Simulation summary

We ran DFT (PBEsol) on Pt3Au (Cmmm) and found that its average volume per atom is 15.4 Å3/atom.
When Cu$_{2}$In$_{3}$ (C2/m) (at 7.5 GPa) is calculated with DFT (PBEsol), the near-Fermi-level density of states (DOS, window half-width ≈ 0.2 eV) is 0.324 states/eV per atom.
When SrPbTi2O6 (Fm-3m) is calculated with PET-OMAD-S (machine-learned potential), the average volume per atom is 11.9 Å3/atom.
We ran DFT (PBE) on GaScO3 (R-3c) and found that its theoretical E$_{g}$ (direct) is 3.134 eV.
We ran PET-OMat-S (machine-learned potential) on HfAl (P$\bar{6}$m2) (uniaxially strained by +1% along [1$\bar{1}$00]) and found that its strain energy is 0.454 meV atom⁻¹ and its uniaxial normal stress (compression negative) is 0.779 GPa.
When SnCdO$_{2}$ (P4mm) (at 2 GPa) is calculated with vdW-DF-cx, the theoretical energy gap is 0.00 eV.
We ran GFN1-xTB (tight binding) on CoNi$_{2}$Si$_{6}$ (P$\bar{3}$m1) ((0001)-plane biaxial strain: +1%) and found that its strain energy is 1.909 meV atom⁻¹ and its direction-averaged in-plane stress σ$_{ip}$ (positive for tension) is 1.858 GPa.
We ran PET-OMAD-S (machine-learned potential) on hafnium(IV) silicate (Cmmm) ((001)-plane biaxial strain: -1%) (remark: without LO-TO splitting) and found that its top zone-centre optical mode is 870 1/cm. When unstrained HfSiO4 (I41/amd) is measured, the highest zone-centre phonon is 1018 cm⁻¹ (Raman spectroscopy).
When a two-dimensional crystal of HfSnS$_{2}$Se$_{2}$ (uniaxial ΔL/L$_{0}$ = +3% along the in-plane direction orthogonal to a shortest lattice vector) is calculated with DFT (PBE), the a-axis lattice constant is 3.695 angstrom, the cell parameter along the b axis is 6.805 angstrom, the average nearest-neighbor distance ⟨d$_{NN}$⟩ is 2.579 angstrom, the z$_{max}$ − z$_{min}$ of the atomic positions is 3.106 angstrom, the smallest first-neighbour distance of sulfur is 2.472 angstrom and the in-plane strain perpendicular to the loading direction is -0.598 %.
When corundum-type gallium sesquioxide is calculated with hybrid DFT (HSE06), the theoretical E$_{g}$ (direct) is 4.344 eV. As measured, it has a smallest direct gap of 5.32 eV (corundum).
When FeNi (Pmmn) (with the lattice vectors of PdNi) is calculated with DFT (PBEsol), the theoretical energy gap is 0.00 eV.
When InGaAs$_{2}$ (Aem2) (uniaxial [001] strain of -1.5%, laterally clamped) is calculated with PBE0, the theoretical energy gap is 1.53 eV. When Ga0.5In0.5As (alloy) is measured, the band gap is 0.8 eV (polycrystal, 100 K, direct, n = 5e16 to 2.5e18 cm-3, photoconductivity).